Calculated properties

r²SCAN predicts that a neutral Zr interstitial in COZr$_{4}$ [Pnc2] (24-atom host supercell) has a maximum displacement of a host atom from its unrelaxed position of 0.534 Å.
HSE gives a Ni dopant on a Co site in CoNbSi [F$\bar{4}$3m] (1 of 16 replaced) a theoretical largest energy gap near the Fermi level of 1.519 eV and a theoretical energy of the lowest unoccupied state relative to the highest occupied state of 0.000 eV.
r²SCAN predicts that V$_{5}$S$_{8}$ (pentavanadium octasulfide) [C2/m] has a N(E) within ~0.4 eV of E$_{F}$ of 0.428 states/eV per atom, a spin polarization near E$_{F}$ of 69.68 % and a largest on-site spin moment of 1.929 μ_B. Measurements on it find an ordered moment of 1.5 μB (for V, neutron diffraction).
HSE gives AsIrTe [P2$_{1}$3] a theoretical largest energy gap near the Fermi level of 1.510 eV and a theoretical energy of the lowest unoccupied state relative to the highest occupied state of 1.510 eV.
HSE gives In substituting for Pb (site 2 of 2) in Pb2ZrTiO6 [R3m] (1 in 8) a theoretical energy of the lowest unoccupied state relative to the highest occupied state of 1.262 eV, a net spin magnetisation per cell of 1 μ_B and a largest on-site spin moment of 0.253 μ_B.
LAK predicts that Mg15PbGe8 [I-4m2] has a N(E) within ~0.4 eV of E$_{F}$ of 0.244 states/eV per atom.
HSE gives Ag2MnSiS4 [I-42m] a density ρ of 4.070 g/cm3, a ⟨d$_{NN}$⟩ of 2.285 Å, a lattice parameter along the a axis of 5.461 Å, a cell parameter along the c axis of 11.69 Å and an average nearest-neighbor distance around Ag (CN = 4) of 2.560 Å.
r²SCAN predicts that a Sb dopant on a Ti site in HfGa2-type Al$_{2}$Ti (1 of 8 replaced) has an energy of substitution of 2.96 eV.